DFT (PBE) gives AuIn2 (Fm-3m) a density of states N(E) averaged over approximately EF ± 0.2 eV of 0.342 states/eV per atom and an average vF of 11.61 10⁵ m/s.

DFT (PBE) predicts that CaGe (Cmcm) has a density of states N(E) averaged over approximately EF ± 0.2 eV of 0.422 states/eV per atom.

WC predicts that MoAs (I41md) has a density of states N(E) averaged over approximately EF ± 0.2 eV of 0.706 states/eV per atom and an average vF of 3.405 10⁵ m/s.

WC gives δ′-NbN (P63/mmc) (+1% biaxial strain in the (0001) plane) a density of states N(E) averaged over approximately EF ± 0.2 eV of 0.216 states/eV per atom and an average vF of 4.755 10⁵ m/s.

WC predicts that A15 V3Ge has a density of states N(E) averaged over approximately EF ± 0.2 eV of 1.483 states/eV per atom.

DFT (r2SCAN) gives HfTiCN (P4/mmm) a density of states N(E) averaged over approximately EF ± 0.2 eV of 0.271 states/eV per atom and an average vF of 7.227 10⁵ m/s.

DFT (r2SCAN) predicts that WGeC2 (P-4m2) has a density of states N(E) averaged over approximately EF ± 0.2 eV of 0.474 states/eV per atom, an average vF of 5.611 10⁵ m/s, a Drude ħω_p (rms average over x, y and z) of 5.872 eV, an in-plane Drude plasma frequency of 6.201 eV, a bare c-axis plasma frequency ωp,c of 5.152 eV and a ρ0λ averaged over transport directions of 8.715 10⁻¹⁶ Ω m².

PBE+D3(BJ) gives B2 AuLu a density of states N(E) averaged over approximately EF ± 0.2 eV of 0.482 states/eV per atom, an average vF of 7.119 10⁵ m/s, a Drude ħω_p (rms average over x, y and z) of 5.863 eV and a ρ0λ averaged over transport directions of 11.46 10⁻¹⁶ Ω m².

DFT (PBEsol) predicts that Nb (Im-3m) (+1.5% biaxial strain in the (001) plane, other dimensions held) has a density of states N(E) averaged over approximately EF ± 0.2 eV of 1.543 states/eV per atom, an average vF of 5.504 10⁵ m/s, a Drude ħω_p (rms average over x, y and z) of 9.122 eV, an in-plane Drude plasma frequency of 9.075 eV, a bare c-axis plasma frequency ωp,c of 9.216 eV and a ρ0λ averaged over transport directions of 3.928 10⁻¹⁶ Ω m². Measurements on unstrained Nb (Im-3m) find a plasma energy of 7.91 eV (from infrared Drude fit, optical), a plasma energy of 7.21 eV (from infrared Drude fit, optical) and a product of resistivity and mean free path of 3.72 10⁻¹⁶ Ω m² (the material constant of Mayadas et al.).

optB88-vdW gives InLu3P (Pm-3m) a density of states N(E) averaged over approximately EF ± 0.2 eV of 0.380 states/eV per atom.

DFT (PBEsol) gives Ti (Fm-3m) (at 4 GPa) a density of states N(E) averaged over approximately EF ± 0.2 eV of 1.582 states/eV per atom, an average vF of 3.712 10⁵ m/s, a Drude ħω_p (rms average over x, y and z) of 6.259 eV and a ρ0λ averaged over transport directions of 5.078 10⁻¹⁶ Ω m². Experimentally, Ti (P63/mmc) at ambient pressure has a plasma energy of 2.52 eV (Drude fit by eye to infrared optical constants).

DFT-LDA predicts that γ-MoC (P-6m2) (+0.75% uniaxial strain along [11-20]) has a density of states N(E) averaged over approximately EF ± 0.2 eV of 0.211 states/eV per atom and an average vF of 5.741 10⁵ m/s.

DFT (PBEsol) predicts that B2 PdMg (remark: doubtful: the k-mesh, or the interpolation on it, may be too coarse) has a density of states N(E) averaged over approximately EF ± 0.2 eV of 0.452 states/eV per atom and an average vF of 7.765 10⁵ m/s.

DFT (r2SCAN) predicts that LuRh3B (Pm-3m) has a density of states N(E) averaged over approximately EF ± 0.2 eV of 0.642 states/eV per atom, a Drude ħω_p (rms average over x, y and z) of 3.707 eV and a ρ0λ averaged over transport directions of 12.49 10⁻¹⁶ Ω m².

DFT (PBEsol) predicts that AlB2-type ScB2 has a density of states N(E) averaged over approximately EF ± 0.2 eV of 0.307 states/eV per atom, an average vF of 6.066 10⁵ m/s, a Drude ħω_p (rms average over x, y and z) of 5.672 eV, an in-plane Drude plasma frequency of 5.801 eV, a bare c-axis plasma frequency ωp,c of 5.402 eV and a ρ0λ averaged over transport directions of 9.655 10⁻¹⁶ Ω m².

DFT-LDA predicts that CaZn2Sb2 (P-3m1) (at 1 GPa) has a density of states N(E) averaged over approximately EF ± 0.2 eV of 0.047 states/eV per atom.

DFT (r2SCAN) gives Os (P6_3/mmc) (+1.5% shear strain between [0001] and [1-100]) a density of states N(E) averaged over approximately EF ± 0.2 eV of 0.575 states/eV per atom, an average vF of 8.178 10⁵ m/s, a Drude ħω_p (rms average over x, y and z) of 8.626 eV, a ρ0λ averaged over transport directions of 5.554 10⁻¹⁶ Ω m², an E(ε) − E(0) of 2.654 meV/atom and a shear stress of 4.044 GPa.

DFT (PBE) gives hexagonal MgB2 a density of states N(E) averaged over approximately EF ± 0.2 eV of 0.234 states/eV per atom, an average vF of 8.393 10⁵ m/s, a Drude ħω_p (rms average over x, y and z) of 7.017 eV, an in-plane Drude plasma frequency of 7.155 eV, a bare c-axis plasma frequency ωp,c of 6.731 eV and a ρ0λ averaged over transport directions of 9.136 10⁻¹⁶ Ω m². Measurements on it find a plasma energy of 6.3 eV (in the basal plane, 295 K, ellipsometry and reflectivity) and a plasma energy of 6.3 eV (roughly, along c, from the spectral weight below 1.7 eV, at room temperature, by ellipsometry and reflectivity, on a single crystal).

DFT (PBEsol) predicts that Cu3Au-type InPt3 (-1.5% biaxial strain in the (001) plane) has a density of states N(E) averaged over approximately EF ± 0.2 eV of 0.725 states/eV per atom, an average vF of 3.971 10⁵ m/s, a Drude ħω_p (rms average over x, y and z) of 4.924 eV, an in-plane Drude plasma frequency of 5.020 eV, a bare c-axis plasma frequency ωp,c of 4.726 eV and a ρ0λ averaged over transport directions of 9.407 10⁻¹⁶ Ω m².

DFT (PBEsol) gives B2 AlIr (remark: doubtful) a density of states N(E) averaged over approximately EF ± 0.2 eV of 0.313 states/eV per atom and an average vF of 4.156 10⁵ m/s.

DFT (PBEsol) gives WZrN (P3m1) a density of states N(E) averaged over approximately EF ± 0.2 eV of 0.312 states/eV per atom, an average vF of 6.305 10⁵ m/s, a G_VRH of 124.5 GPa, a polycrystalline Young's modulus (Hill) of 319.8 GPa, a single-crystal elastic constant C11 of 431.0 GPa and a single-crystal elastic constant C12 of 109.0 GPa.

r2SCAN+rVV10 gives Ni2LiSi (Fm-3m) a density of states N(E) averaged over approximately EF ± 0.2 eV of 0.567 states/eV per atom and an average vF of 5.189 10⁵ m/s.

DFT (PBEsol) gives MoRuTi2 (P4/mmm) a density of states N(E) averaged over approximately EF ± 0.2 eV of 0.734 states/eV per atom, an average vF of 5.258 10⁵ m/s, a G_VRH of 82.11 GPa, a polycrystalline Young's modulus (Hill) of 217.9 GPa, a single-crystal elastic constant C11 of 340.9 GPa and a single-crystal elastic constant C12 of 158.1 GPa.

DFT (PBEsol) predicts that Pb2BaAs2 (P-3m1) (on the lattice of BaCd2As2) has a density of states N(E) averaged over approximately EF ± 0.2 eV of 0.241 states/eV per atom.

rev-vdW-DF2 predicts that ZrHf2C3 (P-3m1) has a density of states N(E) averaged over approximately EF ± 0.2 eV of 0.141 states/eV per atom.

DFT (PBE) gives B2 RuGa (Pm-3m) a density of states N(E) averaged over approximately EF ± 0.2 eV of 0.887 states/eV per atom, an average vF of 4.811 10⁵ m/s, a Drude ħω_p (rms average over x, y and z) of 7.521 eV and a ρ0λ averaged over transport directions of 5.719 10⁻¹⁶ Ω m².

revPBE gives tetragonal Pt2Si a density of states N(E) averaged over approximately EF ± 0.2 eV of 0.255 states/eV per atom and an average vF of 10.42 10⁵ m/s.

DFT (r2SCAN) gives hcp Cd (remark: doubtful) a density of states N(E) averaged over approximately EF ± 0.2 eV of 0.213 states/eV per atom.

DFT-LDA gives TaHfN2 (P-6m2) a density of states N(E) averaged over approximately EF ± 0.2 eV of 0.306 states/eV per atom and an average vF of 5.177 10⁵ m/s.

DFT (PBE) predicts that rock-salt TaC (Fm-3m) (+3.6% uniaxial strain along [001], other dimensions held) has a density of states N(E) averaged over approximately EF ± 0.2 eV of 0.332 states/eV per atom, an average vF of 9.150 10⁵ m/s, a Drude ħω_p (rms average over x, y and z) of 7.941 eV, an in-plane Drude plasma frequency of 8.017 eV, a bare c-axis plasma frequency ωp,c of 7.785 eV and a ρ0λ averaged over transport directions of 7.262 10⁻¹⁶ Ω m². Experimentally, unstrained TaC (Fm-3m) has a plasma energy of 7.9 eV (fit to optical phase data).

DFT (PBEsol) predicts that infinite-layer CuCaO2 has a density of states N(E) averaged over approximately EF ± 0.2 eV of 0.174 states/eV per atom and an average vF of 6.742 10⁵ m/s.

vdW-DF-cx gives TiSnHfN3 (I4mm) a density of states N(E) averaged over approximately EF ± 0.2 eV of 0.353 states/eV per atom.